Computed values

Q: What does AM05 give for BaSiCl5F (I4mm, #107)?
A: The V/N is 32 A^3/atom.

Task: estimate the WC result for HgHf2Ti (P4/mmm).
Answer: V/N 20 A^3/atom

Task: estimate the PET-OMAD-S+D3(BJ) (machine-learned potential) result for zircon-type LuVO4 (I41/amd).
Answer: V/N 13 A^3/atom
Measurements on it find a volume of 12.80 Å³/atom (298 K, diffraction).

Q: What does r2SCAN give for Ga3Al2N4P (Cm, #8)?
A: The V/N is 12 A^3/atom.

Task: estimate the LDA result for PtFe2 (Fm-3m).
Answer: V/N 15 A^3/atom

Task: estimate the MACE-MPA-0 (machine-learned potential) result for B11 TiAg (+2.4% uniaxial deformation along [110]).
Answer: V/N 18 A^3/atom
As measured, unstrained TiAg (P4/mmm) has a volume of 17.17 Å³/atom (diffraction).

Task: estimate the r2SCAN result for AuGa5Te8 (P-42m).
Answer: V/N 31 A^3/atom

Q: What does HSE06 give for Ti2AuC (R-3m)?
A: The V/N is 14 A^3/atom.

Q: What does SCAN+rVV10 give for KAgF2 (R-3m, #166)?
A: The V/N is 20 A^3/atom.

Q: What does vdW-DF3-opt2 give for Nb2Se5 (C2/m, #12)?
A: The V/N is 33 A^3/atom.

Task: estimate the PBEsol result for Mg4SnGeO8 (F-43m).
Answer: V/N 11 A^3/atom

Q: What does PBEsol give for CrCo2Al (Fm-3m, #225) ((001) in-plane biaxial strain of +2%)?
A: The V/N is 11 A^3/atom.

Q: What does HSE06+D3 give for HfPtSSe3 (P3m1, #156) ((0001) in-plane biaxial strain of +1.5%)?
A: The V/N is 23 A^3/atom.

Q: What does PBEsol give for Ag2Ga2GeO6 (C2/m, #12) (under an applied pressure of 9 GPa)?
A: The V/N is 12 A^3/atom.

Task: estimate the PBEsol result for Ta2RhAu (P4/mmm).
Answer: V/N 16 A^3/atom

Task: estimate the HSE06 result for KRb3Zn2Se4 (Cm).
Answer: V/N 32 A^3/atom

Task: estimate the GFN1-xTB (tight binding) result for Al6P5As (P-4m2) (+1.6% uniaxial strain along [001]).
Answer: V/N 22 A^3/atom

Task: estimate the PBEsol result for TaCu2 (I4/mmm).
Answer: V/N 13 A^3/atom

Task: estimate the SevenNet-l3i5 (machine-learned potential) result for K4OBrI (I4mm).
Answer: V/N 34 A^3/atom

Task: estimate the r2SCAN result for Cu3Al (I4/mmm, #139).
Answer: V/N 12 A^3/atom

Task: estimate the LDA result for SrCuN (P42/mmc, #131).
Answer: V/N 16 A^3/atom
Experiment gives SrCuN (Pnma) a volume of 17.92 Å³/atom (diffraction).

Q: What does PBEsol give for YCo2Ni2Sn (Cmmm, #65)?
A: The V/N is 15 A^3/atom.

Q: What does SevenNet-0 (machine-learned potential) give for BaHfAs2O8 (C2/m, #12) (under an applied pressure of 8 GPa)?
A: The V/N is 14 A^3/atom.

Q: What does SOGGA give for TaNb2Au6Ga3 (Cmmm, #65)?
A: The V/N is 16 A^3/atom.